At the r2SCAN0 level, scheelite-type BaWO4 in I41/a shows a heat of formation of -2.83 eV/atom. Experimentally, BaWO4 (I41/a) has a formation enthalpy of -407.7 kcal/mol (298 K).

According to DFT (PBE), PtTe in R-3m has a unit cell dimension a of 4.016 Å and a cell length c of 20.561 Å. Measurements on it find a = 3.953, c = 19.794 Å (single crystal, 200 K, single-crystal X-ray diffraction).

According to r2SCAN+D3, GaN has a polycrystalline shear modulus G of 115 GPa, an effective isotropic Young modulus Y of 289 GPa, an isotropic transverse contraction ratio of 0.260, a C11 of 368 GPa, a C12 of 137 GPa and a C13 of 98.3 GPa. When it is measured, the shear modulus is 123 GPa (isotropic average of measured elastic constants), the Young's modulus is 290 GPa, the Poisson's ratio is 0.23 (wurtzite), the C11 is 390 GPa (298 K), the C12 is 145 GPa (single crystal, 300 K) and the C13 is 106 GPa (single crystal, 300 K).

According to r2SCAN0, beta-AlLi has a unit cell dimension a of 6.325 Å. Measurements on it find a = 6.38 Å (δ (B32)).